Simulation summary

Experiment gives unstrained GeO2 (rutile, P42/mnm) a highest zone-centre phonon of 870 cm⁻¹ (single crystal, B2g, Raman). At the GGA-PBE level, rutile GeO₂ ((001) in-plane biaxial strain of +3%) (remark: without LO-TO splitting) shows a highest zone-center phonon of 741 cm-1. At the WC level, wurtzite GaN (+1% [11̄00] uniaxial strain) (remark: doubtful) shows a uniaxial stress, positive in tension of 2.533 GPa. According to GGA-PBEsol, yttrium scandium nitride (Y₂Sc₃N₅) (C2/m) (+1.6% [100] uniaxial strain) has a longest distance from N to its first shell of neighbours of 2.407 Å and a mean transverse strain of -0.303 %. According to LAK, Ge₃Se₄Sn (Pm) has a hole mass (harmonic mean over directions) of 0.352 m_e. According to SevenNet-l3i5 (machine-learned potential), ScGaO3 (P63cm) has an elastic constant C44 of 104.0 GPa, a Poisson's ratio (Hill average) of 0.308, a longitudinal speed of sound in a polycrystal of 7.616 km/s, a transverse speed of sound in a polycrystal of 4.009 km/s and an elastic Debye temperature of 596.0 K. According to GGA-PBE, AlAs₂BiGa₂ (I4̄m2) (remark: doubtful) has a shear modulus (Hill average) of 29.02 GPa, a Young's modulus (Hill average) of 73.38 GPa, an elastic constant C11 of 93.99 GPa, an elastic constant C12 of 26.25 GPa, an elastic constant C13 of 36.67 GPa and an elastic constant C33 of 79.91 GPa. At the r²SCAN level, thallium fluoride (TlF) (Fm3̄m) shows a hole mass (harmonic mean over directions) of 0.467 m_e. According to PET-OMAD-S (machine-learned potential), ZrTa3Si4 (Pmm2) has a volume of 16.2 Å³/atom. According to GGA-PBEsol, indium silver oxide (In₃Ag₅O₄) (Pm) has a formation energy of -0.39 eV/atom. Experimentally, unstrained AlH3 (Pnnm) has a volume of 9.52 Å³/atom (293 K, diffraction). According to revPBE, α-alane (AlH₃) ((101̄0) in-plane biaxial strain of -0.75%) has a volume of 8.6 Å³/atom. According to Tersoff (force field), GeSi7 (R3m) (-1.5% biaxial strain in the (0001) plane) has an energy relative to the unstrained cell of 6.153 meV/atom and a mean in-plane stress, positive in tension of -3.281 GPa. According to r²SCAN+D3(BJ), CuLaOSe (P4/nmm) ((001) plane strained biaxially by -2.4%, remaining dimensions unchanged) has an energy relative to the unstrained cell of 16.18 meV/atom and a mean in-plane stress, positive in tension of -6.200 GPa. According to GGA-PBEsol, GaInSeTe (Fmmm) has an energy relative to the Ima2 order of 3.539 meV/atom. According to r²SCAN+rVV10, MoSSe₇W₃ (P3m1) ((0001) in-plane biaxial strain of +1%) has a hole mass (harmonic mean over directions) of 0.885 m_e. According to PET-OMAD-S+D3(BJ) (machine-learned potential), hafnium zirconium tin sulfide (HfZrSn₂S₈) (Pm) ((001) in-plane biaxial strain of +2%) has a volume of 21.4 Å³/atom. At the GGA-PBE level, NbWTi2O8 (P2/m) (-1% biaxial strain in the (010) plane) shows a volume of 11.1 Å³/atom.